Simulation summary

1. delta-TiN: DFT (PBEsol) volume 9.3 Å³ per atom [experiment: volume = 9.51 Å³/atom (diffraction)]
2. In2SeS in Cm: MACE-MPA-0+D3(BJ) (machine-learned potential) volume 28.6 Å³ per atom